First-principles data

Within r2SCAN+rVV10, lithium on the germanium site in α-PbO2-type GeO₂ (space group No. 60) (1/8 substitution) is found to have a net spin moment of the cell of 3 μB and a largest spin moment on one atom of 0.556 μB.
RuSe2 (space group C2/m) was studied in HSE06+D3, where its volume equals 20 Å³ per atom. In experiments on RuSe2 (Pa-3), the volume is 17.41 Å³/atom (diffraction).
Within DFT-PBEsol, CaN₂Si₂Sr (space group No. 11) is found to have a density of 3.615 g/cm³, a mean distance to the nearest neighbour of 1.958 Å, a lattice constant a of 7.126 Å, a lattice constant b of 3.770 Å, a lattice constant c of 7.302 Å and a β of the conventional cell of 97.08 °.
Within DFT-PBEsol, β′-MoO3 (space group P21/c) is found to have a lattice constant a of 7.253 Å, a lattice constant b of 7.649 Å, a lattice constant c of 10.67 Å and a β of the conventional cell of 132.6 °. In experiments on it, a = 7.425 Å (neutron powder diffraction, on the paper's own axes).
Within r2SCAN+rVV10, Fe₆NiPdPt₂ (space group No. 99) is found to have a density of states within about 0.4 eV of the Fermi level of 0.644 states/eV per atom, a spin polarisation near the Fermi level of -59.27 % and a largest spin moment on one atom of 3.284 μB.
Within PBEsol+SOC, Fe₄Pd₃Pt₂ (space group No. 12) is found to have a net moment of 1.5 μB per atom.
Within DFT-PBEsol, a neutral arsenic vacancy defect (site 3 of 6) in Al₄As₆GaIn (space group No. 156) (48-atom supercell, referenced to the pure elements) is found to have a defect formation energy of 3.7 eV.
Within hybrid DFT (HSE06), Ba₆IrO₂ (space group No. 12) is found to have a computed band gap of 0.0 eV.